Simulation summary

Within RPBE, GaSb is found to have a cell volume per atom of 31 Å³/atom.
AgS2Sc (No. 160) was studied in PBE, where its formation energy equals -1.2 eV atom⁻¹.
Within r²SCAN, rutile F2Mn is found to have a largest local spin magnetic moment μ_spin of 4.216 μB. Experiment gives it an ordered moment of 5 μB (rutile, for Mn).
Within optB88-vdW, ordered GeS0.75Se1.25 (No. 5) (-2% biaxial strain in the (001) plane) is found to have a cell volume per atom of 26 Å³/atom.
Cu2InSn (No. 123) was studied in PET-OMat-S (machine-learned potential) (remark: doubtful: it relaxed to a cell whose proportions differ from the given one's by over 8%), where its formation energy equals 0.2 eV atom⁻¹.
Within r²SCAN, Co2Ge2Th (No. 129) (spins alternating (110) planes) is found to have an average DOS within approximately ±0.2 eV of the Fermi level of 0.781 states/eV per atom, an electron spin polarization in an energy window around E_F of 2.04 % and an energy relative to the ferromagnetically initialized state of 0.00 meV per Co atom.
Ag3Cu3Sn2 (No. 25) was studied in PW91, where its average DOS within approximately ±0.2 eV of the Fermi level equals 0.263 states/eV per atom.
Within WC, AlBN2 (P3m1) (-1.2% biaxial strain in the (0001) plane) is found to have a theoretical band gap of 3.8 eV.
YScInN3 (C2/m) (C2/m order with 57% unlike pairs) was studied in r²SCAN, where its cell parameter a equals 10.39 Å, its b lattice parameter equals 4.736 Å, its unit-cell edge length c equals 6.671 Å, its volumetric mass density equals 6.200 g cm⁻³, its mean NN distance equals 2.287 Å and its cell angle beta (conventional cell) equals 108.5 deg.
Within PBE+D3, rock-salt INa (-4.5% uniaxial strain along [111]) is found to have a theoretical band gap of 3.8 eV. In experiments on unstrained INa (Fm-3m), the band gap is 5.9 eV (300 K, Tl-activated scintillator).
β-N4Si3 (+1.5% uniaxial strain along [0001], other dimensions held) was studied in PBEsol, where its mean NN distance equals 1.741 Å, its distance from silicon to the closest atom in its first coordination shell equals 1.737 Å and its maximum first-shell bond length around silicon equals 1.754 Å.
Within PBE+U, BaLu2Ni2O7 (No. 12) is found to have a cell volume per atom of 12 Å³/atom.
NbO6Sr2Ti (No. 123) (-1.6% uniaxial strain along [100]) was studied in PBE, where its unit-cell edge length c equals 8.036 Å, its volumetric mass density equals 5.370 g cm⁻³, its mean NN distance equals 2.136 Å, its distance from titanium to the closest atom in its first coordination shell equals 1.972 Å, its maximum first-shell bond length around titanium equals 2.011 Å and its mean ε_trans equals 0.358 %.
Within PBE, ordered Cd0.5Zn0.5S (No. 156) (-1.5% biaxial strain in the (0001) plane) is found to have a cell volume per atom of 23 Å³/atom.
Within GFN1-xTB (tight binding), AsGaInP (No. 160) (-1.2% biaxial strain in the (0001) plane) (remark: without LO-TO splitting) is found to have a maximum zone-center phonon frequency (no LO-TO splitting) of 321 cm⁻¹.
cubic BaO3Sn (No. 221) (+1% uniaxial strain along [111], other dimensions held) was studied in rigid-ion Morse (force field) (remark: without LO-TO splitting), where its maximum zone-center phonon frequency (no LO-TO splitting) equals 659 cm⁻¹. When BaO3Sn (cubic perovskite, Pm-3m) is measured, the highest zone-centre phonon is 723 cm⁻¹ (single crystal, LO3 mode, flux-grown, far-IR spectroscopy).
Within r²SCAN, Mn3OPt (No. 115) (-0.8% uniaxial strain along [110]) is found to have an average DOS within approximately ±0.4 eV of the Fermi level of 0.378 states/eV per atom, a largest local spin magnetic moment μ_spin of 4.093 μB, an E(ε) − E(0) of 0.485 meV per atom and an axial stress under uniaxial loading (tensile positive) of -1.384 GPa.
PbF2 (Fm-3m) (+3% biaxial strain in the (111) plane) was studied in PET-OMAD-S (machine-learned potential), where its cell volume per atom equals 18 Å³/atom. In experiments on unstrained PbF2 (Fm-3m), the volume is 17.46 Å³/atom (diffraction).
Within PBE, GeMg2O6Sn (No. 146) (-0.5% biaxial strain in the (0001) plane) is found to have a cell volume per atom of 11 Å³/atom.
Within PBE, Pb5Si2Sn (No. 156) is found to have a C33 of 59.04 GPa and a C44 of 11.17 GPa.
Within SevenNet-l3i5+D3(BJ) (machine-learned potential), rutile O2Sn (+2% uniaxial strain along [001]) is found to have an E(ε) − E(0) of 4.050 meV per atom and an axial stress under uniaxial loading (tensile positive) of 5.198 GPa.
Within PBE, tr3-CaSi2 (-2.4% biaxial strain in the (0001) plane) is found to have a frequency of the lowest Γ-point optical mode (negative values denote imaginary frequencies) of 169.4 cm⁻¹.
Ge2HfO8Sn (No. 65) was studied in PBEsol, where its directional harmonic mean hole mass ⟨1/m_h*⟩⁻¹ equals 1.506 m_e, its Hill shear modulus equals 110.1 GPa, its VRH Young's modulus equals 283.0 GPa, its ν (Hill average) equals 0.285 and its longitudinal sound speed in the polycrystalline material equals 7.102 km s⁻¹.
Within PET-MAD-S 1.6 (machine-learned potential), ordered Zr0.5Ti0.5N (No. 187) (+0.75% biaxial strain in the (0001) plane) (remark: without LO-TO splitting) is found to have a maximum zone-center phonon frequency (no LO-TO splitting) of 669 cm⁻¹.
BrCaF (No. 129) (on the lattice of CaFCl) was studied in PBEsol (remark: without LO-TO splitting), where its maximum zone-center phonon frequency (no LO-TO splitting) equals 352 cm⁻¹.
cubic ILi was studied in r²SCAN, where its melting temperature equals 606.2 K. Measurements on it find a melting point of 742 K (cubic).
Within PBEsol, AlB5N4P2 (No. 8) is found to have a cell parameter a of 13.77 Å, a b lattice parameter of 2.801 Å, a unit-cell edge length c of 8.971 Å, a volumetric mass density of 2.467 g cm⁻³, a mean NN distance of 1.524 Å and a cell angle beta (conventional cell) of 129.3 deg.
CuSn3Zr5 (No. 193) (-3% uniaxial strain along [11-20]) was studied in PBEsol, where its average DOS within approximately ±0.4 eV of the Fermi level equals 0.747 states/eV per atom, its E(ε) − E(0) equals 12.61 meV per atom and its axial stress under uniaxial loading (tensile positive) equals -6.462 GPa.
As2Ga6P3Sb (No. 156) was studied in PET-OMAD-S (machine-learned potential), where its Hill shear modulus equals 35.65 GPa, its VRH Young's modulus equals 90.58 GPa, its C11 equals 114.8 GPa, its C12 equals 47.05 GPa, its C13 equals 31.54 GPa and its C33 equals 142.8 GPa.
Within PET-MAD-S 1.6 (machine-learned potential), Al2GaS6Sc (No. 146) is found to have a C44 of 37.76 GPa, a ν (Hill average) of 0.317, a longitudinal sound speed in the polycrystalline material of 6.714 km s⁻¹, a transverse elastic wave velocity in the polycrystal of 3.477 km s⁻¹ and a θ_D^el of 438.1 K.
TiRuFe2O6 (R3) was studied in PBEsol, where its cell volume per atom equals 10 Å³/atom.
Within PBEsol, NiSi (No. 216) (remark: doubtful: it includes the strain energy of another functional's geometry) is found to have a ΔE relative to Pnma of 842.8 meV per atom.